First-principles data

[PBEsol] O1 Pt1 S1 (space group Cmmm): theoretical band-gap energy = 0.0 eV
[r²SCAN+rVV10] Nb1 Re1 S2 Te2 (space group Pmn21), (001) plane strained biaxially by +1.2%: theoretical band-gap energy = 0.0 eV
[r²SCANh] Th2CeO6 (thorium cerium oxide) (space group Immm), uniaxial [001] strain of -0.8%: theoretical band-gap energy = 3.1 eV
[HSE06@PBE] Cd1 Hf1 O7 Si2 (space group C2), (100) plane strained biaxially by -2.4%: theoretical band-gap energy = 5.5 eV
[HSE06@PBE] calcite-type gallium borate, (10-10) plane strained biaxially by +1%: theoretical band-gap energy = 5.9 eV
[WC] NaGaSe2 (sodium gallium selenide) (space group I4/mcm), constrained to the NaGaTe2 lattice: theoretical band-gap energy = 1.3 eV
[HSE06@PBE] InBr (space group Cmcm), -1% uniaxial strain along [100]: theoretical band-gap energy = 1.5 eV; vs expt.: InBr (Cmcm): band gap = 2.13 eV (an indirect exciton gap, at 2 K, by wavelength-modulated absorption, on a single crystal)
[HSE06] germanium monosulfide, sheet, constrained to the GeSe lattice: theoretical band-gap energy = 2.4 eV
[LDA] NbHf3O8 (niobium hafnium oxide) (space group P2/m): theoretical band-gap energy = 0.0 eV
[AM05] FeNiB2 (iron nickel boride) (space group Amm2), ε = +2% along [010], all other strain components zero: theoretical band-gap energy = 0.0 eV
[PBE] Sc3In2N5 (space group R-3m): theoretical band-gap energy = 1.2 eV
[GLLB-SC] aluminum nitride (space group F-43m), (111) in-plane biaxial strain of +2%, no out-of-plane cell relaxation: theoretical band-gap energy = 5.7 eV; vs expt.: unstrained AlN (zinc blende, F-43m): band gap = 5.34 eV (indirect)
[PBEsol] Na2TaNbO6 (sodium tantalum niobium oxide) (space group P4/m): theoretical band-gap energy = 1.9 eV
[GFN1-xTB (tight binding)] brookite TiO2 (space group Pbca), +1.6% biaxial strain in the (010) plane: theoretical band-gap energy = 2.1 eV; vs expt.: unstrained TiO2 (brookite, Pbca): band gap = 3.2 eV (direct)
[PW91] Ga1 Ge1 Sc1 Te4 (space group R3m), constrained to the GeScSbTe4 lattice: theoretical band-gap energy = 0.0 eV
[PBE] C1 Ge3 (space group P3m1), (0001) plane strained biaxially by +0.8%: theoretical band-gap energy = 0.0 eV
[HSE06@PBE] ferroelectric LN (space group R3c): theoretical band-gap energy = 5.5 eV; vs expt.: band gap = 4.0 eV (approximate)
[optB88-vdW] silicon dioxide (space group P212121), (100) plane strained biaxially by +1.5%: theoretical band-gap energy = 5.3 eV; vs expt.: unstrained SiO2 (amorphous, fused silica): band gap = 9.0 eV (298 K)
[PBEsol+D3(BJ)] germanium carbide (space group P3m1), (0001) plane strained biaxially by -3%: theoretical band-gap energy = 1.8 eV
[HSE06@PBE] As2 Ge1 O1 Si1 (space group Cc), (100) plane strained biaxially by -2.4% (remark: doubtful: the step to a band edge, which was taken from another method's bands, may not hold here): theoretical band-gap energy = 1.2 eV
[rSCAN] Pb3C2Ge (space group Cm): theoretical band-gap energy = 0.0 eV
[revPBE] TiWO4 (titanium tungsten oxide) (space group Cmmm), (001) plane strained biaxially by -1.2%: theoretical band-gap energy = 0.0 eV
[r²SCAN] C4 Ge2 Pb1 Si5 (space group R3): theoretical band-gap energy = 0.3 eV
[HSEsol] Ge1 O4 Ti1 (space group P21): theoretical band-gap energy = 5.9 eV
[vdW-DF2] hcp Zn (space group P63/mmc): theoretical band-gap energy = 0.0 eV; vs expt.: band gap = 0 eV (a metal, no gap)
[PBE+D3(BJ)] As2STe2 (space group R3m), on the lattice of Sb2STe2: theoretical band-gap energy = 0.4 eV
[r²SCAN] InAsS2 (space group P-6m2), on the lattice of InSbS2: theoretical band-gap energy = 0.0 eV
[LDA] Ba2ZrTiO6 (barium zirconium titanium oxide) (space group P4/mmm): theoretical band-gap energy = 2.2 eV; vs expt.: Ba2ZrTiO6 (alloy, Pm-3m): band gap = 3.3 eV (diffuse reflectance)
[r²SCAN] As1 Na6 O8 P1 (space group P23), pressure: 5 GPa: theoretical band-gap energy = 4.5 eV
[PBE] rutile stannic oxide, (110) plane strained biaxially by +2.4%: theoretical band-gap energy = 0.2 eV; vs expt.: unstrained SnO2 (P42/mnm): band gap = 3.5 eV (approximate)
[PBE+D3(BJ)] Ga4 S2 Se1 Te1 (space group P3m1): theoretical band-gap energy = 0.4 eV
[LDA] H3 I1 Sr2 (space group P-3m1): theoretical band-gap energy = 1.8 eV